Computed values

intermetallic BaCaMg in P4/nmm, no. 129 was studied in DFT-PBEsol, where its frequency of the lowest Γ-point optical mode (negative values denote imaginary frequencies) equals 41.31 cm⁻¹, its phonon-limited in-plane resistivity ρ$_{ab}$ at 300 K equals 35.99 μΩ·cm, its c-axis electron-phonon resistivity at 300 K equals 72.10 μΩ·cm, its dimensionless electron–phonon coupling λ$_{el}$-ph equals 0.336 and its electron mean free path at 300 K equals 5.697 nm. indium tantalum aluminum boride (In$_2$TaAlB$_8$) in P6/mmm, no. 191 was studied in SevenNet-l3i5 (machine-learned potential), where its frequency of the lowest Γ-point optical mode (negative values denote imaginary frequencies) equals -38.52 cm⁻¹. Within DFT-PBEsol, intermetallic MgPt$_2$In in I4/mmm, no. 139 ((001) biaxial strain, ε = -3%) is found to have a frequency of the lowest Γ-point optical mode (negative values denote imaginary frequencies) of 88.24 cm⁻¹. intermetallic PtAg$_3$ in Pm$\bar{3}$m, no. 221 (uniaxial strain ∥ [001]: +1%) was studied in DFT-r2SCAN, where its frequency of the lowest Γ-point optical mode (negative values denote imaginary frequencies) equals 109.0 cm⁻¹. potassium gold copper selenide (K$_2$AuCuSe$_2$) in C2/m, no. 12 was studied in DFT-r2SCAN, where its frequency of the lowest Γ-point optical mode (negative values denote imaginary frequencies) equals 25.03 cm⁻¹, its mean high-frequency relative permittivity equals 4.776 and its long-wavelength refractive index n$_∞$ averaged over polarisation directions equals 2.185. Within DFT-PBEsol, gold nickel sulfide (AuNiS$_2$) in R$\bar{3}$m, no. 166 is found to have a frequency of the lowest Γ-point optical mode (negative values denote imaginary frequencies) of 83.10 cm⁻¹. Within DFT-r2SCAN, orthorhombic lanthanum scandium oxide (uniaxial strain ∥ [010]: +2.4%) is found to have a frequency of the lowest Γ-point optical mode (negative values denote imaginary frequencies) of 91.67 cm⁻¹, a mean high-frequency relative permittivity of 4.620 and a long-wavelength refractive index n$_∞$ averaged over polarisation directions of 2.149. As measured, LaScO3 (Pnma) has a refractive index of 2.15 (film, ellipsometry at 400 nm). rubidium sodium tantalum oxide (Rb$_2$NaTa$_3$O$_9$) in P$\bar{3}$m1, no. 164 was studied in DFT-r2SCAN, where its frequency of the lowest Γ-point optical mode (negative values denote imaginary frequencies) equals -93.51 cm⁻¹, its mean high-frequency relative permittivity equals 4.995, its long-wavelength refractive index n$_∞$ averaged over polarisation directions equals 2.235 and its birefringence Δn (n$_e$ − n$_o$) equals -0.004. L10 titanium monoaluminide was studied in DFT (LDA), where its frequency of the lowest Γ-point optical mode (negative values denote imaginary frequencies) equals 274.4 cm⁻¹. magnesium germanium diphosphide (MgGeP$_2$) in I$\bar{4}$2d, no. 122 was studied in r2SCAN+D3(BJ), where its frequency of the lowest Γ-point optical mode (negative values denote imaginary frequencies) equals 112.6 cm⁻¹, its mean high-frequency relative permittivity equals 8.338 and its long-wavelength refractive index n$_∞$ averaged over polarisation directions equals 2.888. Within DFT-PBEsol, scheelite-type ScVO4 in I41/a is found to have a frequency of the lowest Γ-point optical mode (negative values denote imaginary frequencies) of 173.8 cm⁻¹, an average κ$_L$ at 300 K of 4.790 W/m·K, an in-plane (⊥ c) lattice thermal conductivity at 300 K of 5.335 W/m·K, a κ$_L$,c(300 K) of 3.699 W/m·K and a mean κ$_{lat}$ of the monoisotopic crystal at T = 300 K of 4.791 W/m·K. Within PET-OMAD-S (machine-learned potential), zinc cadmium selenide (ZnCd$_2$Se$_3$) in P3m1, no. 156 (uniaxial strain ∥ [0001]: -3%) is found to have a frequency of the lowest Γ-point optical mode (negative values denote imaginary frequencies) of 21.50 cm⁻¹. Within DFT-PBEsol, CoPd7 in Fm-3m is found to have a frequency of the lowest Γ-point optical mode (negative values denote imaginary frequencies) of 79.12 cm⁻¹. Within DFT-PBEsol, Al$_2$In$_3$N$_2$P$_3$ in R3m, no. 160 (uniaxial strain ∥ [1$\bar{1}$00]: -1.2%) is found to have a frequency of the lowest Γ-point optical mode (negative values denote imaginary frequencies) of 39.27 cm⁻¹. Within MACE-MPA-0 (machine-learned potential), titanium silver fluoride (TiAgF$_6$) in P$\bar{1}$, no. 2 is found to have a frequency of the lowest Γ-point optical mode (negative values denote imaginary frequencies) of 41.36 cm⁻¹. Within DFT-r2SCAN, YTaAs in I4/mmm (+2.25% biaxial strain in the (001) plane) is found to have a frequency of the lowest Γ-point optical mode (negative values denote imaginary frequencies) of 116.2 cm⁻¹. In$_4$CdP$_4$Se in R3m, no. 160 was studied in DFT-r2SCAN, where its frequency of the lowest Γ-point optical mode (negative values denote imaginary frequencies) equals 32.73 cm⁻¹. chalcopyrite cadmium tin diphosphide in I$\bar{4}$2d, no. 122 (+4.5% [001]/[100] shear strain) was studied in DFT-PBEsol, where its frequency of the lowest Γ-point optical mode (negative values denote imaginary frequencies) equals 55.84 cm⁻¹. Within GFN1-xTB (tight binding), Pt$_2$ZrSSe$_5$ in P3m1, no. 156 (uniaxial ε_[0001] = +2.25%, ε$_⊥$ = 0) (remark: doubtful: it relaxed to a cell whose proportions differ from the given one's by over 8%) is found to have a frequency of the lowest Γ-point optical mode (negative values denote imaginary frequencies) of -28.76 cm⁻¹. Within r2SCAN+D3(BJ), boron(III) chloride (BCl$_3$) in P6$_3$/m, no. 176 (at a pressure of 1 GPa) is found to have a frequency of the lowest Γ-point optical mode (negative values denote imaginary frequencies) of 54.35 cm⁻¹. InB$_3$Sb$_4$ in R3m, no. 160 (at a pressure of 10 GPa) was studied in PET-OMAD-S (machine-learned potential), where its frequency of the lowest Γ-point optical mode (negative values denote imaginary frequencies) equals -28.67 cm⁻¹. Al$_2$In$_2$AsSb$_3$ in P$\bar{4}$m2, no. 115 was studied in HSEsol, where its frequency of the lowest Γ-point optical mode (negative values denote imaginary frequencies) equals 48.42 cm⁻¹. Within DFT-PBEsol, scandium cadmium aluminum oxide (ScCd$_3$AlO$_6$) in R3m, no. 160 (at a pressure of 12 GPa) is found to have a frequency of the lowest Γ-point optical mode (negative values denote imaginary frequencies) of -35.49 cm⁻¹. lithium zinc orthophosphate (LiZnPO$_4$) in I$\bar{4}$, no. 82 (uniaxial strain ∥ [100]: -1%) was studied in DFT-r2SCAN, where its frequency of the lowest Γ-point optical mode (negative values denote imaginary frequencies) equals 171.2 cm⁻¹, its mean high-frequency relative permittivity equals 2.598 and its long-wavelength refractive index n$_∞$ averaged over polarisation directions equals 1.612.